According to WC, the (110) surface of CoCuInBi (Pmc21) (9.7 Å film) has a work function φ of 3.99 eV.
At the PBEsol+SOC level, inverse Heusler Mn2FeGa (F-43m, #216) (remark: doubtful) shows a magnetization M of 0.27 μ_B/atom. Experimentally, Mn2FeGa (tetragonal Heusler (D0_22-type), I4/mmm) has a saturation moment per atom of 0.1775 μB (5 K, magnetometry).
At the PET-MAD-S 1.6 (machine-learned potential) level, monoclinic Rh7Al3 (C2/m, #12) (remark: without LO-TO splitting) shows a maximum zone-center phonon frequency (no LO-TO splitting) of 357 1/cm.
According to WC, neutral boron in an interstitial position (B_i) in orthorhombic CoAl3 (Cmcm, #63) (24 atoms/cell) has a near-Fermi-level density of states (DOS, window half-width ≈ 0.4 eV) of 0.346 states/eV per atom.
According to PET-OMat-S (machine-learned potential), MgLa3Al (Cmcm) has a Voigt–Reuss–Hill shear modulus of 19.10 GPa, a Young's modulus (Voigt–Reuss–Hill average) of 48.10 GPa, a Poisson's ratio νH in the Hill approximation of 0.259, a longitudinal wave velocity of the polycrystalline aggregate of 3.423 km/s, a transverse sound velocity vt of the polycrystalline aggregate of 1.952 km/s and a θD^el of 205.6 K.
According to LDA, the (100) face of monoclinic RbAgHgTe2 (C2/m, #12) (6.9 Å thick film) has an E_vac − E_VBM of 4.12 eV.
At the HSE06 level, hexagonal-diamond Ge (P63/mmc) shows a calculated VBM–CBM gap of 0.41 eV.
According to HSE06, a neutral nickel monovacancy (V_Ni) (site 1 of 3) in monoclinic PdNi3N (C2/m, #12) (30 atoms/cell) has a near-Fermi-level density of states (DOS, window half-width ≈ 0.4 eV) of 0.544 states/eV per atom.
At the PBEsol level, the (001) face of cubic palladium phosphide sulfide (P2_13, #198) (14.5 Å thick film) shows a near-Fermi-level density of states (DOS, window half-width ≈ 0.2 eV) of 0.355 states/eV per atom.
At the LDA level, Co4Pd3 (P3m1) shows a near-Fermi-level density of states (DOS, window half-width ≈ 0.4 eV) of 1.132 states/eV per atom, a degree of spin polarisation around EF of -62.97 % and a largest local spin magnetic moment μ_spin of 1.924 μ_B.
According to HSE12s, the (100) face of orthorhombic ScTiIr (Pnma, #62) (9.7 Å thick film) (remark: doubtful: it includes the strain energy of another functional's geometry) has a surface energy per unit area of 1.96 J m-2.
At the PBEsol level, monoclinic Sc2Zr2SeS5 (Pm, #6) shows a bulk modulus of 46 GPa.